DFT results

Crystal, Symmetry, Case, experiment, Functional, Result
CaCdPCl, Pmm2, "S substituting for Cl, 12.5% S", -, PBE, lattice constant a 4.369 angstrom; b-axis length 5.223 angstrom; c lattice constant 4.227 angstrom; average distance from the dopant site to its 2 nearest neighbors 2.651 angstrom; change in average atomic volume -0.672 %
AlKTe2, "I4/mcm, tetragonal", "silicon atom occupying an aluminum lattice site, 1-in-8 doping, with -2% equibiaxial strain parallel to (001)", -, PBEsol, lattice constant a 8.335 angstrom; c lattice constant 6.930 angstrom; average distance from the dopant site to its 4 nearest neighbors 2.663 angstrom; change in average atomic volume 0.033 %
Li2H2SeO5, P21, -, "a = 5.58, b = 5.028, c = 8.452 Å (diffraction, on the paper's own axes), density 2.565 g/cm³", PBEsol, lattice constant a 5.628 angstrom; b-axis length 4.941 angstrom; c lattice constant 8.449 angstrom; mass density 2.583 g/cm3; average distance from each atom to its closest neighbor 1.514 angstrom; β angle of the conventional unit cell 106.9 °
NaLi2H3, P-3m1, -, -, PBEsol, lattice constant a 3.035 angstrom; c lattice constant 7.446 angstrom
diamond cubic elemental silicon, -, "arsenic at a substitutional site, 1 out of 32", -, PBEsol, lattice constant a 5.440 angstrom; average distance from the dopant site to its 4 nearest neighbors 2.423 angstrom; change in average atomic volume -0.030 %
IrO2, -, "(100) film, about 11 Å thick", -, PBE, lattice constant a 3.189 angstrom; b-axis length 4.541 angstrom; average distance from each atom to its closest neighbor 1.976 angstrom; thickness t measured between outermost atomic centres 11.06 angstrom
bcc columbium, -, -, "a = 3.3 Å (body-centred cubic, 300 K, X-ray diffraction), density 8.56 g/cm³ (bcc)", LDA, lattice constant a 3.239 angstrom; mass density 9.079 g/cm3; average distance from each atom to its closest neighbor 2.805 angstrom; smallest interatomic separation 2.805 angstrom
TiHf2S6, "P-1, triclinic", -, -, PBE+D3(BJ), lattice constant a 3.531 angstrom; b-axis length 5.682 angstrom; c lattice constant 9.319 angstrom
InAlSc4N6, "C2, monoclinic", "silicon atom occupying a nitrogen lattice site (site 1 of 3), 1 out of 24", -, PBE, lattice constant a 5.542 angstrom; b-axis length 9.678 angstrom; c lattice constant 5.545 angstrom; average distance from the dopant site to its 6 nearest neighbors 2.510 angstrom; change in average atomic volume 3.867 %
ZnAu, "R-3m, rhombohedral", -, -, PBEsol, lattice constant a 2.888 angstrom; c lattice constant 12.96 angstrom; average distance from each atom to its closest neighbor 2.729 angstrom; average distance between Zn and its 12 nearest neighbours 2.809 angstrom
ottemannite ditin trisulfide, -, "bismuth atom occupying a tin lattice site (site 1 of 2), dopant: Bi, 12.5%", -, PBEsol, lattice constant a 9.003 angstrom; b-axis length 3.806 angstrom; c lattice constant 13.61 angstrom; average distance from the dopant site to its 6 nearest neighbors 2.760 angstrom; change in average atomic volume 1.902 %
A15 AuTa3, -, "zinc atom occupying a gold lattice site, dopant: Zn, 25%", -, PBEsol, lattice constant a 5.162 angstrom; average distance from the dopant site to its 12 nearest neighbors 2.791 angstrom; change in average atomic volume -0.588 %